DFT results

[r²SCAN+rVV10] tetragonal Cl4Cs2Yb (I4/mmm): cell volume per atom = 34.7 Å³/atom
[r²SCAN] Hf2Se (P63/mmc): cell volume per atom = 20.9 Å³/atom
[r²SCAN] matlockite (lead fluorochloride): cell volume per atom = 20.4 Å³/atom [measured: volume = 20.31 Å³/atom (diffraction)]
[r²SCAN] AlNbO4 (Pbcn): cell volume per atom = 10.0 Å³/atom
[r²SCAN] monoclinic BBaLaS4 (P2_1/m): cell volume per atom = 23.2 Å³/atom
[r²SCAN+U+rVV10] orthorhombic vanadium(III) oxybromide (Pmmn): cell volume per atom = 18.0 Å³/atom [measured: volume = 17.92 Å³/atom (diffraction)]
[r²SCAN+U] tetragonal FeO6RhTe (P4_2nm): cell volume per atom = 10.9 Å³/atom
[r²SCAN+rVV10] monoclinic Ag2GeHgSe3Te (Cm): cell volume per atom = 27.1 Å³/atom
[r²SCAN] trigonal Ba3O9Sn2Zr (P-3m1): cell volume per atom = 14.3 Å³/atom
[r²SCAN] monoclinic aluminium vanadate (C2/m): cell volume per atom = 10.6 Å³/atom
[r²SCAN] hexagonal BaGaO7YZn3 (P6_3mc): cell volume per atom = 13.8 Å³/atom
[r²SCAN+U] maricite NaNiPO4 (Pnma): cell volume per atom = 10.5 Å³/atom